Simulation summary

With an optimally tuned hybrid (PBE-based, with a spin-orbit correction), we obtain for orthorhombic GaAl$_{2}$N$_{3}$ in No. 36 an excess of the minimum direct energy gap over E$_{g}$ as predicted by the optimally tuned hybrid of 0.00 eV.
With r²SCAN, we obtain for Ti5Nb3N10 in Amm2 a G-modulus of 172 GPa and an E-modulus of 425 GPa.
Calculations on alpha-PbO2-type GeO$_{2}$ with HSE06 yield a calculated band-gap energy of 4.07 eV. In the lab, GeO2 (rutile, P42/mnm) shows a band gap of 4.68 eV (10 K, optical absorption).
Calculations on tetragonal CdZn$_{2}$BeTe$_{4}$ in No. 121 with r2SCAN+rVV10 yield a volumetric mass density of 5.65 g/cc, a formation energy with respect to competing phases of 9 meV atom⁻¹ and an atomisation energy per atom of 2.81 eV per atom.
Calculations on cubic Hf$_{2}$Zr$_{6}$C$_{7}$ in No. 212 with r²SCAN yield an enthalpy of formation of -1.01 eV per atom.
Calculations on Y2AgGa in Fm-3m with r²SCAN yield an enthalpy of formation of -0.52 eV per atom.
Calculations on HgTiTeO6 in R3 with r²SCAN yield an average volume per atom of 12.2 Å^3/atom.
With GGA-PBEsol, we obtain for trigonal Mg$_{2}$CdF$_{6}$ in No. 162 a G-modulus of 36 GPa and an E-modulus of 94 GPa.
With r2SCAN+rVV10, we obtain for Li2ZnOsO6 in R3 a bulk modulus of 114 GPa.
With r²SCAN, we obtain for NaLiSc2Hf4S12 in Cm an average volume per atom of 23.1 Å^3/atom.
Calculations on orthorhombic NaZr$_{2}$N$_{3}$ in No. 71 with DD-r2SCANH with spin-orbit coupling yield an excess of the smallest direct bandgap over the fundamental bandgap at the DD-r2SCANH level of 0.23 eV.
With r²SCAN, we obtain for orthorhombic Sr$_{5}$CuIn$_{2}$ in No. 46 a G-modulus of 12 GPa and an E-modulus of 31 GPa.
With r2SCAN+rVV10, we obtain for the (11$\bar{2}$0) surface plane of 3R-MoS$_{2}$ in No. 160 an E$_{surf}$ of 2.15 J/m².
Calculations on orthorhombic ordered SnTe$_{0.5}$Se$_{0.5}$ in No. 26 with r2SCAN+rVV10 yield a calculated smallest direct gap of 0.93 eV and a calculated band gap in the presence of spin-orbit coupling of 0.59 eV.
With r²SCAN, we obtain for the (10$\bar{1}$) surface plane of monoclinic Ba$_{2}$PdSn in No. 11 an E$_{surf}$ of 0.53 J/m².
With BEEF-vdW, on RPBE's structures, we obtain for the (010) surface plane of monoclinic ordered Mo$_{2}$Ga$_{0.5}$Al$_{0.5}$B$_{2}$ in No. 13 (slab: large) a CO adsorption energy (BEEF-vdW) of -0.89 eV.
Calculations on tetragonal CsGaPo$_{2}$ in No. 140 with r²SCAN yield a G-modulus of 9 GPa and an E-modulus of 22 GPa.
Calculations on CuMnO2 in C2/m with r2SCAN+U yield a calculated smallest direct gap of 1.12 eV.
Calculations on tetragonal CrAsO$_{4}$ in No. 109 with HSE06 yield a net magnetization of 0.00 Bohr magnetons per atom.
Calculations on monoclinic BiSbO$_{3}$ in No. 4 with r²SCAN yield a net magnetization of 0.00 Bohr magnetons per atom.
Calculations on rhombohedral B$_{6}$O in No. 166 with r²SCAN yield an enthalpy of formation of -0.75 eV per atom.
Calculations on monoclinic Nb$_{4}$Rh$_{17}$Te$_{4}$ in No. 8 with r²SCAN yield a G-modulus of 74 GPa and an E-modulus of 187 GPa.
With r²SCAN, we obtain for rhombohedral Zr$_{4}$C$_{3}$O$_{2}$ in No. 166 a net magnetization of 0.00 Bohr magnetons per atom.
Calculations on tetragonal LaCoSi$_{3}$ in No. 107 with r²SCAN yield a bulk modulus of 120 GPa.